Computed values

Task: estimate the r2SCAN result for RaSrLaBiO<sub>6</sub> [P-1].
Answer: average Ra Bader charge 1.61 e, average Sr Bader charge 1.64 e, average La Bader charge 2.11 e, average Bi Bader charge 2.56 e and average O Bader charge -1.32 e

Q: What does r2SCAN give for Sc2CoPtGa4 [Amm2]?
A: The V<sub>zz</sub>(Co) is 2.08 ×10²¹ V/m², the EFG asymmetry parameter η at the Co site is 0.03, the Co quadrupolar coupling magnitude is 21.1 MHz and the highest nuclear quadrupole resonance frequency of cobalt is 4.53 MHz.

Q: What does r²SCAN+rVV10 give for Cs<sub>2</sub>TlPbBr<sub>6</sub> [P2<sub>1</sub>/c]?
A: The V<sub>zz</sub>(Cs) is 2.80 ×10²¹ V/m², the EFG asymmetry parameter η at the Cs site is 0.19, the Cs quadrupolar coupling magnitude is 0.232 MHz, the highest nuclear quadrupole resonance frequency of cesium is 0.050 MHz, the V<sub>zz</sub>(Tl) is 1.59 ×10²¹ V/m² and the EFG asymmetry parameter η at the Tl site is 0.48.

Q: What does r2SCAN give for LaVSn [P4/nmm]?
A: The average volume of lanthanum atoms by Bader partitioning is 26.7 Å^3, the average volume of vanadium atoms by Bader partitioning is 16.6 Å^3 and the average volume of tin atoms by Bader partitioning is 38.8 Å^3.

Q: What does r²SCAN+rVV10 give for BaIn<sub>2</sub>SnBr<sub>6</sub> [R3]?
A: The hull distance is 91 meV per atom, the cohesion energy is 3.22 eV/atom, the density ρ is 4.62 g cm⁻³ and the formation enthalpy with spin-orbit coupling is -1.219 eV/atom.

Task: estimate the r²SCAN shifted to the HSE06 gap result for CaSnN2 [I-42d, #122].
Answer: refractive index n (λ → ∞) 2.34, ε<sub>∞</sub> 5.45, index of refraction at 589 nm 2.49, long-wavelength refractive-index anisotropy 0.048, birefringence at a wavelength of 589 nm 0.042 and optical absorption edge at 1 μm⁻¹ (direct transitions only) 2.36 eV

Q: What does r2SCAN give for SrRh(BO<sub>3</sub>)<sub>2</sub> [R-3]?
A: The ε′(633 nm) is 4.7 and the dielectric loss factor ε″ at 633 nm wavelength is 0.97.

Task: estimate the r2SCAN result for ErPdSi [Pmmn].
Answer: imaginary dielectric function ε<sub>2</sub> (interband only) at 0.5 eV 41, imaginary dielectric function ε<sub>2</sub> (interband only) at 0.75 eV 27, imaginary dielectric function ε<sub>2</sub> (interband only) at 1 eV 20, imaginary dielectric function ε<sub>2</sub> (interband only) at 1.25 eV 20, imaginary dielectric function ε<sub>2</sub> (interband only) at 1.5 eV 18 and imaginary dielectric function ε<sub>2</sub> (interband only) at 2 eV 15

Q: What does r2SCAN give for SrMg6Au4 [P-6m2]?
A: The average volume of strontium atoms by Bader partitioning is 20.6 Å^3, the average volume of magnesium atoms by Bader partitioning is 7.2 Å^3 and the average volume of gold atoms by Bader partitioning is 42.1 Å^3.

Q: What does r2SCAN give for Y2Sc2BCl5 [C2/m]?
A: The bandwidth of hyperbolic dispersion is 0.67 eV and the average imaginary part of the interband relative permittivity (800–2500 nm) is 1.5.

Q: What does r2SCAN give for cobalt(II) iodate (Co(IO<sub>3</sub>)<sub>2</sub>) [P2<sub>1</sub>]?
A: The calculated energy band gap is 1.61 eV.
In experiments on it, the band gap is 3.7 eV (powder, optical absorption edge).

Task: estimate the r²SCAN+rVV10 result for Ge2SeS [R3m].
Answer: m<sub>e</sub>* (DOS) 1.2 m_0, N<sub>C</sub> (300 K) 3.5e+19 per cm³, energy separation to the next conduction band 1.12 eV, hole effective mass 0.48 m_0, DOS effective mass m*<sub>DOS</sub> (holes) 1.4 m_0 and effective density of states in the valence band at 300 K 4.2e+19 per cm³

Q: What does r2SCAN give for the Mössbauer hyperfine parameters of 151Eu in CaEu<sub>3</sub>V<sub>4</sub>O<sub>12</sub> [Pm]?
A: The average Mössbauer isomer shift (IS) referenced to EuF<sub>3</sub> is -6.7 mm/s.

Task: estimate the r2SCAN result for CrCoP [P-62m].
Answer: net magnetic moment μ 0.00 μ_B/atom

Q: What does r2SCAN give for loellingite iron diarsenide?
A: The average volume of iron atoms by Bader partitioning is 10.7 Å^3 and the average volume of arsenic atoms by Bader partitioning is 17.1 Å^3.

Task: estimate the r2SCAN result for Sc<sub>4</sub>TiZn<sub>5</sub> [P4/mmm].
Answer: largest spin magnetic moment in an atom-centered sphere 0.83 Bohr magnetons

Task: estimate the r²SCAN+U+rVV10 result for RbMnSbCl<sub>6</sub> [P312].
Answer: net magnetic moment μ 0.00 μ_B/atom

Q: What does r2SCAN give for Fe<sub>5</sub>B<sub>2</sub>As [I4/mcm]?
A: The 3d orbital population per Fe atom (occupied states) is 6.8, the centroid of the occupied Fe 3d PDOS (E<sub>F</sub> = 0) is -2.97 eV, the 2p orbital population per B atom (occupied states) is 2.8, the centroid of the occupied B 2p PDOS (E<sub>F</sub> = 0) is -5.11 eV, the 4s orbital population per As atom (occupied states) is 1.6 and the centroid of the occupied As 4s PDOS (E<sub>F</sub> = 0) is -13.17 eV.

Q: What does r²SCAN+U give for CaNiP2O7 [P21/c, #14]?
A: The bulk modulus B<sub>0</sub> is 112 GPa.

Q: What does r2SCAN give for SrY<sub>2</sub>Ga<sub>6</sub> [P6/mmm]?
A: The L* (CIELAB colour) is 72, the CIE 1976 a* coordinate is 7, the yellowness (b*) is 7 and the CIELAB chroma C* is 9.

Q: What does r2SCAN give for La<sub>4</sub>Zn<sub>3</sub>Si<sub>5</sub> [P-6m2]?
A: The imaginary dielectric function ε<sub>2</sub> (interband only) at 3 eV is 12 and the imaginary dielectric function ε<sub>2</sub> (interband only) at 5 eV is 9.4.

Q: What does r2SCAN give for Sc<sub>3</sub>Co<sub>2</sub>Pt [P4/mmm] (remark: metallic, and in good metals electrons carry most of the heat)?
A: The ratio of bulk modulus to shear modulus is 1.79, the speed of longitudinal sound waves is 5.17 km s⁻¹, the transverse acoustic velocity is 2.93 km s⁻¹, the average sound velocity is 3.25 km s⁻¹, the Debye temp. is 382 K and the minimum phonon thermal conductivity is 0.95 W/m-K.

Task: estimate the r2SCAN result for Lu<sub>2</sub>FeAl<sub>4</sub>Ge<sub>2</sub> [I4/mmm].
Answer: plasma frequency ω<sub>p</sub> 2.53 eV, Fermi-surface rms average of v<sub>F</sub> 3.36 ×10⁵ m/s, electrical resistivity times electron MFP 28.3 ×10⁻¹⁶ Ω m², lowest free-carrier plasma energy 2.38 eV, ħω_p (max) 2.59 eV and resistivity scaling figure of merit ρλ for the best axis 28.0 ×10⁻¹⁶ Ω m²

Q: What does r2SCAN give for Sr<sub>4</sub>NF<sub>5</sub> [Immm]?
A: The conduction-band effective mass along a is 0.47 m_0, the conduction-band effective mass along c is 0.50 m_0 and the electron effective mass m<sub>e</sub>* along the b direction is 0.52 m_0.